Simulation summary

At the HSE06+D3 level, C₁₈H₄F₄N₄S₄ [P1̄] (at p = 2 GPa) shows a longest H bond length in the first coordination shell of 1.081 Å and a (V − V0)/V0 of -11.32 %.
When ErTi2Ga4 (I4/mmm) is measured, the volume is 17.57 Å³/atom (diffraction). At the MACE-MPA-0 (machine-learned potential) level, ErTi₂Ga₄ [I4/mmm] shows a mean atomic volume of 17 Å3/atom.
At the PBEsol level, Li₂BaSnO₄ [I4̄2m] shows an elastic constant C33 of 99.39 GPa, an elastic constant C44 of 25.27 GPa, a VRH Poisson's ratio of 0.315, a polycrystalline P-wave velocity of 4.820 km s⁻¹, a polycrystalline transverse sound velocity of 2.505 km s⁻¹ and a Debye characteristic temperature from elastic data of 348.1 K.
At the r2SCAN level, WCo₂Pt [I4̄m2] (in the ferromagnetic phase) (remark: doubtful: it includes the strain energy of another functional's geometry) shows a heat of formation of 0.0 eV atom⁻¹.
Measurements on SiC (R3m) find a volume of 10.33 Å³/atom (diffraction). According to LDA, SiC [P4̄m2] has a mean atomic volume of 10 Å3/atom.
At the PET-OMat-S (machine-learned potential) level, MnFe₃Ga₄ [P4/mmm] shows a mean atomic volume of 12 Å3/atom.
According to PET-OMat-S (machine-learned potential), UCo₂Ni₂Sn [Imm2] ((100) biaxial strain, ε = +1.2%) has a mean atomic volume of 14 Å3/atom.
At the r2SCAN level, Sr₄MgZnSb₄ [Cm] shows a smallest first-neighbour distance of antimony of 2.782 Å and a longest Sb bond length in the first coordination shell of 3.459 Å.
At the SevenNet-l3i5 (machine-learned potential) level, LaBi₂ [P4/nmm] (remark: doubtful: it relaxed to a cell whose proportions differ from the given one's by over 8%) shows a mean atomic volume of 34 Å3/atom.
At the r2SCAN level, Ta₇Ag₆ [R3̄m] shows a crystallographic density Dx of 13.91 g cm⁻³, a mean nearest-neighbor separation of 2.707 Å, a lattice constant a of 5.226 Å, a c of 28.98 Å and an avg. NN distance at the Ag site (12 neighbors) of 2.870 Å.
According to r2SCAN, LaCdIn₂Al₄ [P4/mmm] (+3% strain along the [110] axis, no transverse cell relaxation) has a mean nearest-neighbor separation of 2.850 Å, a smallest first-neighbour distance of lanthanum of 3.619 Å and a longest La bond length in the first coordination shell of 4.041 Å.
At the OFR2 level, Mn₄Fe₃Ni [P4̄m2] (remark: doubtful) shows a density of electronic states g(E) within roughly 0.2 eV on either side of the Fermi level of 0.672 states/eV per atom, a DOS spin polarization near EF of -14.98 % and a maximum spin magnetic moment on a single atom of 2.554 μB.
At the r2SCAN level, CuCo2Sn2 [Pmma] (-0.8% biaxial strain in the (100) plane) shows a density of electronic states g(E) within roughly 0.2 eV on either side of the Fermi level of 0.432 states/eV per atom, a DOS spin polarization near EF of -4.57 % and a maximum spin magnetic moment on a single atom of 0.849 μB.
At the HSE06 level, Ba₃RhC₃N₃ [P6₃/m] (at p = 4 GPa) shows a theoretical bandgap of 1.0 eV.
At the r2SCAN level, La₅Sc₃Sb₈ [R3̄m] shows a heat of formation of -1.3 eV atom⁻¹.
According to r²SCAN+D4, C₁₀H₁₀Cl₆IN₂P [C2/m] has a heat of formation of -0.2 eV atom⁻¹.